Computed values

LAK gives LaLuO$_6$Y$_2$ (space group #156) (remark: doubtful: it includes the strain energy of another functional's geometry) a ΔH$_f$ of -3.84 eV/atom.
PBE+D3(BJ) predicts that B$_3$GaN$_2$P$_2$ (space group #25) (remark: doubtful) has a mean high-frequency relative permittivity of 10.98 and a long-wavelength refractive index n$_∞$ averaged over polarisation directions of 3.314.
revPBE predicts that Co$_4$Fe$_5$V (space group #123) (remark: doubtful: it includes the strain energy of another functional's geometry) has a ΔH$_f$ of -0.04 eV/atom.
GFN1-xTB (tight binding) gives Al$_2$Ga$_2$NP$_3$ (space group #160) an average volume per atom of 19.8 Å³ per atom.
GGA-PBE predicts that rutile germanium oxide has a ΔH$_f$ of -1.59 eV/atom. Experiment gives GeO2 (P42/mnm) a formation enthalpy of -580.1 kJ/mol (298.15 K).
PET-OMat-S (machine-learned potential) gives FeNiO$_3$ (space group #148) (+1% biaxial strain in the (10-10) plane) an E$_{strain}$ of 1.494 meV atom⁻¹ and a mean in-plane stress σ$_∥$ (positive = tensile) of 2.284 GPa.
GGA-PBE predicts that HfO$_4$V (space group #166) (remark: doubtful: it includes the strain energy of another functional's geometry) has a ΔH$_f$ of -2.62 eV/atom.
GGA-PBE gives tetragonal perovskite lead titanium oxide (-0.8% uniaxial strain along [110]) a harmonic average of the effective mass of holes over crystal directions of 0.487 m₀.
r²SCAN predicts that AlCuO$_6$Ti$_2$ (space group #146) (remark: without LO-TO splitting) has a maximum zone-center phonon frequency (no LO-TO splitting) of 727 cm⁻¹.
r²SCAN gives Cu$_2$FN (space group #115) (at 5 GPa) a unit-cell parameter a of 2.836 angstrom, a lattice parameter c of 5.535 angstrom, a density ρ of 5.971 g cm⁻³, an average nearest-neighbor distance of 1.920 angstrom, a shortest F–neighbor distance in the first coordination shell of 2.119 angstrom and a maximum distance from F to its first-shell neighbors of 2.119 angstrom.
r2SCAN+D4 gives cubic perovskite CuLaO$_3$ (started as Pm-3m) (remark: doubtful: it includes the strain energy of another functional's geometry) a ΔH$_f$ of -2.33 eV/atom.
vdW-DF-C09 gives CdCo$_2$MgO$_4$ (space group #160) (remark: doubtful: it includes the strain energy of another functional's geometry) a ΔH$_f$ of -1.39 eV/atom.
GGA-PBE gives TaW$_2$ (space group #164) (on the lattice of W2Mo) a density of states within about 0.2 eV of the Fermi energy of 0.422 states/eV per atom.
r²SCAN predicts that FeTe2 (space group P-3m1) has a net magnetization of 0.60 μ_B/atom.
GGA-PBE gives PbRuO4 (space group Cmmm) (at 4 GPa) a net magnetization of 0.00 μ_B/atom.
rev-vdW-DF2 predicts that Pt$_2$S$_8$SnTa (space group #10) has an average volume per atom of 20.2 Å³ per atom.